Zr4Co7Ge6 [Im-3m, no. 229] (under biaxial strain of +1.6% in the (001) plane, other dimensions fixed) was studied in LDA, where its computed band gap equals 0.0 eV.
NaYSe2 [R-3m, no. 166] (cell parameters taken from NaYS2) was studied in PBE0@PBE, where its computed band gap equals 3.2 eV.
Hf2ZrSnO8 [Cmmm] (at 1.5 GPa) was studied in PBE, where its computed band gap equals 2.7 eV.
CsCaH3 [Pm-3m, no. 221] (+2% isotropic strain within the (111) plane) was studied in LDA, where its computed band gap equals 2.7 eV.
Within LAK, Sn2GeTe3 [P-3m1, no. 164] (+1.6% strain applied along the [1-100] axis) is found to have a computed band gap of 0.0 eV.
Within HSE06@PBE, CaMg2Bi2 [P-3m1, no. 164] (under biaxial strain of +1% in the (0001) plane, other dimensions fixed) is found to have a computed band gap of 1.0 eV.
Within PBE, Zn3As2 [Pn-3m, no. 224] (pressurized to 6 GPa) is found to have a computed band gap of 0.0 eV. As measured, Zn3As2 (I41/acd) at ambient pressure has a band gap of 1.0 eV.
GaAl2BN4 [P3m1] (at 12 GPa) was studied in HSE06@PBE, where its computed band gap equals 5.2 eV.